Within r2SCAN, orthorhombic Ca3Mn2N4 (Pnna, no. 52) is found to have an electron occupation of the 3d subshell per manganese atom of 5.4, a barycentre of the filled part of the Mn 3d band referenced to the valence band edge Ev of -3.15 eV, an electron occupation of the 2p subshell per nitrogen atom of 4.5 and a barycentre of the filled part of the N 2p band referenced to the valence band edge Ev of -3.91 eV.
Within r2SCAN+rVV10, orthorhombic chromium germanium telluride (Cmc2_1, no. 36) is found to have a Cr-projected spin moment magnitude from a calculation with spin-orbit coupling of 3.10 μB and a Te-projected spin moment magnitude from a calculation with spin-orbit coupling of 0.10 μB.
trigonal Ge5As2Te8 (P-3m1, no. 164) was studied in HSE06 with spin–orbit coupling, where its maximum hole effective mass over all directions equals 5.2 m₀, its valence-band density-of-states effective mass equals 0.17 m₀ and its effective density of states for holes at T = 300 K equals 1.8e+18 per cm³.
Within r2SCAN, tetragonal TiNi6Al (P4/mmm, no. 123) is found to have a C11 of 291 GPa, a C12 of 163 GPa, a C13 of 173 GPa, a C33 of 281 GPa, a C44 of 147 GPa and a C66 of 139 GPa.
Within r2SCAN, tetragonal Ni12Al4C (P4/mmm, no. 123) is found to have an average Bader charge of Ni of -0.56 e, an average Bader charge of Al of 1.92 e and an average Bader charge of C of -1.00 e.
Sr3Ga2N4 (Pnna) was studied in r2SCAN, where its electron effective mass along [010] equals 0.26 m₀, its electron effective mass along c equals 0.28 m₀ and its electron effective mass me* along the a direction equals 0.33 m₀.
orthorhombic Ca2Au3Al5 (Cmc2_1, no. 36) was studied in r2SCAN (remark: metallic, and in good metals electrons carry most of the heat), where its K/μ equals 2.18, its vl equals 4.48 km/s, its shear-wave speed cs equals 2.39 km/s, its mean sound velocity vm equals 2.67 km/s, its Debye temperature equals 296 K and its κ_min equals 0.72 W/m·K.
Within r2SCAN, monoclinic zinc monoarsenide (Cm, no. 8) is found to have a volume per atom of 20.6 Å3/atom. As measured, ZnAs (Pbca) has a volume of 19.49 Å³/atom (300 K, diffraction).
tetragonal IrZn2 (P4/mmm, no. 123) was studied in r2SCAN, where its reflectance (λ = 450 nm) equals 40 %, its reflectance (λ = 550 nm) equals 57 %, its reflectance (λ = 633 nm) equals 65 % and its reflectance (λ = 650 nm) equals 66 %.
monoclinic Ce2Ti2SiO9 (C2/m, no. 12) was studied in r2SCAN+U, where its formation energy relative to the convex hull equals 1 meV/atom and its theoretical density equals 5.28 g cm⁻³.
trigonal Au4In2AlSn3 (P3m1, no. 156) was studied in r2SCAN, where its unscreened Drude ħω_p equals 5.57 eV, its minimum Drude plasma frequency over polarization directions equals 4.19 eV, its energy of the lowest plasmon mode equals 12.51 eV, its localized surface plasmon resonance quality factor −ε1/ε2 at 633 nm equals 0.71, its opaque-surface solar absorptance α_sol equals 24 % and its visible light transmittance of a 10 nm film equals 16 %.
Within r2SCAN+rVV10, orthorhombic CoTaTe4 (Pmn2_1, no. 31) is found to have a cobalt 3d density of states at the Fermi energy per eV per cobalt atom of 0.059, a tantalum 5d density of states at the Fermi energy per eV per tantalum atom of 0.33, a tellurium 5s density of states at the Fermi energy per eV per tellurium atom of 0.003 and a tellurium 5p density of states at the Fermi energy per eV per tellurium atom of 0.10.
Within r2SCAN, PdCuAuAl (F-43m) is found to have an electron occupation of the 4d subshell per palladium atom of 9.4, a Pd 4d-band center vs. EF (occupied states) of -3.38 eV, an electron occupation of the 3d subshell per copper atom of 9.8, a Cu 3d-band center vs. EF (occupied states) of -2.70 eV, an electron occupation of the 5d subshell per gold atom of 9.6 and an Au 5d-band center vs. EF (occupied states) of -5.61 eV.
Within r2SCAN+rVV10 shifted to the HSE06 gap, monoclinic K3UPu2S6 (C2/m, no. 12) is found to have a long-wavelength refractive index of 2.96, an ε_inf of 8.77, an index of refraction at 589 nm of 2.21, a static electronic birefringence of 1.073, a birefringence Δn at 589 nm of 0.136 and an energy at which direct absorption first reaches 1 per micrometre of 0.78 eV.
Within r2SCAN, monoclinic K2AgF5 (C2/c, no. 15) is found to have a net magnetic moment μ of 0.00 μ_B/atom.
hexagonal Y3Al (P6_3/mmc, no. 194) was studied in r2SCAN, where its ωp equals 2.59 eV, its rms electron group velocity at EF equals 2.79 ×10⁵ m/s, its ρ·λ equals 23.1 ×10⁻¹⁶ Ω m², its minimum plasma frequency equals 2.31 eV, its largest intraband plasma frequency equals 2.72 eV and its ρλ product along the best axis equals 21.6 ×10⁻¹⁶ Ω m².